SevenNet-0 (machine-learned potential) predicts that hexagonal CoIrV [P6_3/mmc] (remark: without LO-TO splitting) has a highest zone-center phonon of 235 cm-1.

HSE06 predicts that orthorhombic potassium cyanide [Pnma] (remark: without LO-TO splitting) has a highest zone-center phonon of 2178 cm-1.

PBEsol0 predicts that tetragonal Al2In2PAs3 [P-4m2] has a calculated smallest direct gap of 2.294 eV.

r2SCAN gives chalcopyrite CuBS2 ((100)-plane biaxial strain: +2.25%) (remark: without LO-TO splitting) a highest zone-center phonon of 634 cm-1.

PBEsol predicts that CuSbTe [Pnma] has a volume of 28 Å³/atom.

LDA predicts that monoclinic ordered Sc0.5In0.5N [P2/m] has a lowest optical phonon at the zone centre (negative if imaginary) of 112.7 cm⁻¹.

PBEsol gives tetragonal Bi2CuAgSe4 [I-4] (under 4 GPa) a volume of 27 Å³/atom.

PBEsol gives monoclinic tungsten diarsenide [C2/m] (uniaxial strain ∥ [010]: +3%) a density of states within about 0.2 eV of the Fermi level of 0.412 states/eV per atom, an energy relative to the unstrained cell of 8.943 meV/atom and a uniaxial stress, positive in tension of 5.356 GPa.

HISS+SOC gives La2SbTe [P4/mmm] a density of states within about 0.2 eV of the Fermi level of 0.326 states/eV per atom and a mean Fermi velocity of 8.252 10⁵ m/s.

PBEsol+SOC predicts that Hf2TaVS4Se4 [C2/m] has a density of states within about 0.4 eV of the Fermi level of 0.410 states/eV per atom, a largest spin moment on one atom of 1.588 μB and a largest orbital moment on one atom, in size of 0.032 μB.

r2SCAN+D3(BJ) gives orthorhombic ordered AlP0.4As0.6 [Imm2] (remark: doubtful: it includes the strain energy of another functional's geometry) a formation energy of -0.6 eV/atom.

r2SCAN predicts that orthorhombic VW3CN [Imm2] ((010)-plane biaxial strain: +3%) has a volume of 12 Å³/atom.

LDA predicts that orthorhombic Ga5Hf3 [Pmmm] has a formation energy of -0.5 eV/atom.

PBEsol gives tetragonal InAg3 [I4/mmm] a volume of 18 Å³/atom. When InAg3 (Pm-3m) is measured, the volume is 17.79 Å³/atom (diffraction).

PET-OMat-S (machine-learned potential) predicts that trigonal Al2InN3 [P-3m1] (uniaxial strain ∥ [1-100]: +3%) has a volume of 10 Å³/atom.

LDA predicts that Sc2TiB6 [P6/mmm] has a volume of 9 Å³/atom.

WC gives Al3InSe4 [Pm-3m] (+0.8% uniaxial strain along [110]) (remark: doubtful) a density of states within about 0.2 eV of the Fermi level of 0.494 states/eV per atom.

rSCAN predicts that ScAgGa [P-6m2] (+1.5% uniaxial strain along [1-100]) has a volume of 19 Å³/atom.

MACE-MPA-0 (machine-learned potential) gives TaW2N3 [P63mc] an elastic constant C44 of 36.93 GPa, a Poisson's ratio (Hill average) of 0.403, a longitudinal speed of sound in a polycrystal of 4.226 km/s, a transverse speed of sound in a polycrystal of 1.703 km/s and an elastic Debye temperature of 250.9 K.

PET-OMat-S (machine-learned potential) gives triclinic ordered Sr0.5Ca0.5Sb2 [P-1] ((001)-plane biaxial strain: +1%) (remark: without LO-TO splitting) a highest zone-center phonon of 154 cm-1.

HSE06 predicts that rhombohedral lanthanum fluorosulfide [R-3m] has a calculated band gap of 3.7 eV. In experiments on LaSF (tetragonal, PbFCl type, P4/nmm), the optical gap is 3.0 eV (diffuse reflectance).

PBEsol predicts that FeAsS [P21/c] (at 1.5 GPa) has a bulk modulus of 172 GPa. Experimentally, FeAsS (P21/c) has a bulk modulus of 123 GPa (powder, synchrotron X-ray diffraction in a diamond anvil cell to 28.2 GPa).

PBEsol gives hexagonal Al2CuAuO4 [P-6m2] an elastic Debye temperature of 493.8 K.

rVV10 gives monoclinic PtNiGeO6 [Cm] a volume of 11 Å³/atom.

r2SCAN gives tetragonal GaZn2Cu [P4/mmm] a volume of 14 Å³/atom.

r2SCAN gives cubic InRhPtSc [F-43m] a volume of 17 Å³/atom.

HSE06+BSE gives rhombohedral lithium aluminate [R-3m] a binding energy of the lowest direct exciton of 0.773 eV, an energy of the lowest bright exciton of 4.931 eV and a refractive index at 589 nm with excitons of 1.754. As measured, LiAlO2 (phase not stated) has a refractive index of 1.624 (at 589 nm, in the basal plane).

HSE06 predicts that chalcopyrite zinc silicon arsenide (under 2 GPa) has a calculated band gap of 1.7 eV. When ZnSiAs2 (chalcopyrite, I-42d) at ambient pressure is measured, the band gap is 1.7 eV (298 K).

HISS predicts that Pd2AuCu3 [P4/mmm] has a density of states within about 0.2 eV of the Fermi level of 0.169 states/eV per atom.

PBEsol predicts that La2AgIn3 [P3m1] (at 6 GPa) has a density of states within about 0.2 eV of the Fermi level of 0.476 states/eV per atom.

LDA gives cubic W2VHf [F-43m] a density of states within about 0.2 eV of the Fermi level of 1.145 states/eV per atom and a mean Fermi velocity of 5.072 10⁵ m/s.

HSE06 predicts that Sc2Co [I4/mcm] (on the lattice of Nb2Co) has a density of states within about 0.2 eV of the Fermi level of 0.664 states/eV per atom.